First-principles data

1. BeGeN₂ in I4̄2d, (1 1 0) surface plane, 4.4-Å-thick slab: PET-OMAD-S (machine-learned potential) surface energy 2.29 J/m2
2. CsThS2F in P21/m: PET-MAD-S 1.6 (machine-learned potential) (remark: without LO-TO splitting) highest zone-center phonon frequency 461 cm-1
3. ordered W₀.₅Mo₀.₅SSe in C2/m, isolated sheet, 3L: r²SCAN+D3(BJ) theoretical smallest direct gap 1.679 eV; vs measured: W0.5Mo0.5SSe (alloy, P63/mmc): optical gap = 1.74 eV (nanostructure, UV-Vis absorbance)
4. HfS₃ (hafnium trisulfide) in P2₁/m, Ga_{Hf} center, 1/8 substitution: DD-r²SCANH theoretical widest gap near the Fermi level 0.868 eV, theoretical gap between filled and empty levels 0.867 eV, net spin moment of the cell 1 μB, largest spin moment on one atom 0.166 μB; vs measured: undoped HfS3 (monoclinic P2_1/m, P21/m): band gap = 2.45 eV (single crystal, UV-VIS absorption)
5. Cd4FeOTeSe3 in P1: r²SCAN density 5.720 g/cm³, mean distance to the nearest neighbour 2.348 Å, lattice constant a 5.942 Å, lattice constant b 7.200 Å, lattice constant c 7.213 Å, mean distance from Se to its 4 nearest neighbours 2.617 Å
6. Mo3S3I in R-3, neutral I vacancy, 28-atom cell: r²SCAN+SOC density of states within about 0.4 eV of the Fermi level 0.560 states/eV per atom
7. SrTiPt₂Al in I4̄m2, neutral V_{Sr} center, 25-atom simulation cell, with respect to the elemental phases: PET-OMAD-S (machine-learned potential) formation energy 3.01 eV
8. Y₂Ga₂S in C2/m: BEEF-vdW density of states within about 0.4 eV of the Fermi level 0.247 states/eV per atom
9. BeHgZn₂S₄ in R3m: vdW-DF2 hole mass (harmonic mean over directions) 0.461 m_e
10. Hf₄FePt in P4/mcc, (1 0 1) surface plane, 8.3-Å-thick slab: r²SCAN+rVV10 surface energy 2.26 J/m2
11. ordered Sn₀.₂₅Ge₀.₇₅ in R3m, (112̄0) surface plane, H-passivated thin film, t = 6.3 Å: PBEsol surface energy relative to the bulk and H2 molecules 0.358 J/m²
12. Ti₈Ni₂CuAg in I4/mmm: HSE06 longitudinal speed of sound in a polycrystal 5.890 km/s, transverse speed of sound in a polycrystal 2.993 km/s, elastic Debye temperature 401.8 K
13. ordered MgZnSn₀.₅Si₀.₅O₄ in C2/m: r²SCAN density 5.006 g/cm³, mean distance to the nearest neighbour 1.900 Å, lattice constant a 10.38 Å, lattice constant b 5.900 Å, lattice constant c 5.960 Å, β of the conventional cell 124.4 °
14. W₂Mo in Cmcm, (0 0 1) surface plane, 6.7-Å-thick slab: r²SCAN theoretical band gap 0.00 eV
15. Ti₂Ni₃ in C2/m: r²SCAN volume 12.5 Å³/atom
16. BaScV2O8 in P-3m1, neutral Ba interstitial, 36-atom cell: HSE06 density of states within about 0.4 eV of the Fermi level 0.218 states/eV per atom, spin polarisation near the Fermi level -34.14 %, net spin moment of the cell 1 μB, largest spin moment on one atom 0.227 μB
17. V₇Co in I4/mmm, (1 0 0) surface plane, 10.3-Å-thick slab: LDA work function 5.06 eV
18. K₂NaRhH₆ in P3̄m1, Ca_{K} center, 1/12 substitution: HSE06 (remark: doubtful: it includes the strain energy of another functional's geometry) substitution energy 0.33 eV
19. ferroelectric lithium niobate in R3c, Te_{Nb} center, x_Te = 12.5%: r²SCAN theoretical widest gap near the Fermi level 2.269 eV, theoretical gap between filled and empty levels 0.000 eV; vs measured: undoped LiNbO3 (trigonal, R3c): band gap = 4.0 eV
20. AgSn₅Sb₄ in I4/mmm, (1 0 0) surface plane, 12.0-Å-thick slab: BEEF-vdW density of states within about 0.2 eV of the Fermi level 0.411 states/eV per atom
21. Mn₂Fe₃Pt₂Ni₃ in P4mm, (1 1 0) surface plane, 3.7-Å-thick slab: HSE06 (remark: not the ground state) work function 4.31 eV
22. Sr3Rh4Zn2, (001) film, about 8 Å thick (on the ordered crystal's own axes), with Ir for the outermost Rh: PBEsol mean distance to the nearest neighbour 2.670 Å, height between the outermost atoms 6.536 Å, distance from a replaced site to the nearest atom of the rest of the film 2.458 Å
23. Sr₂LuNbO₆ double perovskite, (0 1 0) surface plane, 5.8-Å-thick slab: HSE06 electron affinity 1.44 eV
24. Ti3Pd5 in P4/mmm: LAK density of states within about 0.4 eV of the Fermi level 0.667 states/eV per atom